First-principles data

HSE predicts that Ga_Te⁰ (site 4 of 4) in InGa4Te7 (Pmn2_1) (24-atom host supercell, chemical potentials taken from the elemental phases) (remark: doubtful: it includes the strain energy of another functional's geometry) has an E_f of 1.03 eV.
PET-OMAD-S (machine-learned potential) predicts that the (0001) face of Pd3AuSb8 (R-3) (slab thickness = 3.8 Å) has a surface energy per unit area of 0.51 J m-2.
r²SCAN predicts that the (0 0 1) face of Cs2HgF4 (I4/mmm) (slab thickness = 21.4 Å) has an IP of 5.23 eV.
rSCAN predicts that v_Mo⁰ (site 2 of 2) in Ti4Mo3Al9 (P4/mmm) (32-atom host supercell, chemical potentials taken from the elemental phases) (remark: doubtful: it includes the strain energy of another functional's geometry) has an E_f of 1.38 eV.
PET-MAD-S 1.6 (machine-learned potential) gives the (010) surface of Pt5Al (Cmmm) (11.7 Å film) a surface energy per unit area of 1.84 J m-2.
r²SCAN predicts that the (0 1 0) face of Ca2Pt2In (C2/c) (slab thickness = 11.3 Å) has a surface energy per unit area of 0.96 J m-2.
rVV10 predicts that a two-dimensional crystal of ordered In0.5Ga0.5Se (Pmm2) (1 layer thick) has a heat of formation of -0.43 eV/atom.
r²SCAN gives v_Ag⁰ in Sc4Pt2PdAg (R-3m) (32-atom host supercell, chemical potentials taken from the elemental phases) an E_f of 0.44 eV.
HSE gives LaPtGe2 (Cmcm) a V/N of 21.0 Å³ per atom.
GGA-PBEsol predicts that As_Bi (9-fold site) in Ca5Bi3O (Fmmm) (1-in-12 replacement) has a density of states within about 0.4 eV of the Fermi energy of 0.233 states/eV per atom.
HSE predicts that the (10-10) face of Hf6GaBi2 (P-62m) (slab thickness = 6.6 Å) has a density of states within about 0.2 eV of the Fermi energy of 0.598 states/eV per atom.
r²SCAN+D3(BJ)-ATM gives a neutral Mo vacancy (site 2 of 4) in NbMo15 (Pm-3m) (32-atom cell, Mo-rich) an E_f of 3.41 eV.
HSE predicts that the (1 0 0) face of SrCu2SiS4 (I-42m) (slab thickness = 15.3 Å) has an IP of 5.58 eV.
OFR2 predicts that Ga_Ru in L21 NbRu2Al (1-in-16 replacement) has a density of states within about 0.4 eV of the Fermi energy of 0.382 states/eV per atom.
vdW-DF-C09 predicts that the (110) surface of MgPd5Ag4 (P4/mmm) (6.7 Å film) (remark: doubtful: the cells may differ in a second way, such as a distortion that only some of them made, so their differences needn't come from the stated change) has a density of states within about 0.2 eV of the Fermi energy of 0.290 states/eV per atom.
PET-OMAD-S (machine-learned potential) predicts that Pd_Sc⁰ in ScPdZn4 (F-43m) (24-atom host supercell, chemical potentials taken from the elemental phases) has an E_f of 0.65 eV.
r²SCAN gives beta-MoB (Cmcm) an a-axis lattice constant of 3.146 Å, a lattice constant b of 8.496 Å, a cell length c of 3.083 Å, a ρ of 8.607 g/cm^3, a mean nearest-neighbour distance of 2.081 Å and a minimum interatomic distance of 1.845 Å. Experiment gives MoB (Cmcm) a = 3.142, b = 8.496, c = 3.072 Å (on the paper's own axes) and a density of 8.5 g/cm³ (β, orthorhombic).
r²SCAN+rVV10 predicts that Fe_Cu (site 1 of 2) in Cu (C2/m) (1-in-27 replacement) (remark: doubtful: it includes the strain energy of another functional's geometry) has a substitutional energy of 0.77 eV.
MS0 gives TaW4N5 (Cm) a density of states within about 0.4 eV of the Fermi energy of 0.440 states/eV per atom.
r²SCAN gives Ga substituting for Al (13-fold site) in LaIr2PdAl4 (R-3m) (1 in 16) a density of states within about 0.4 eV of the Fermi energy of 0.372 states/eV per atom.
GGA-PBEsol predicts that MnFe3Co4Ni8 (Pmm2) has an a-axis lattice constant of 3.489 Å, a lattice constant b of 3.521 Å and a cell length c of 13.87 Å.
r²SCAN gives NbSiSe (P4/nmm) a density of states within about 0.2 eV of the Fermi energy of 0.386 states/eV per atom.
HSE gives the (1 1 0) face of Sr2PtH6 (Cmce) (slab thickness = 5.1 Å) an IP of 5.04 eV.
optPBE-vdW predicts that the (11-20) face of Zr2AlN (R-3m) (slab thickness = 4.8 Å) has a density of states within about 0.2 eV of the Fermi energy of 0.499 states/eV per atom.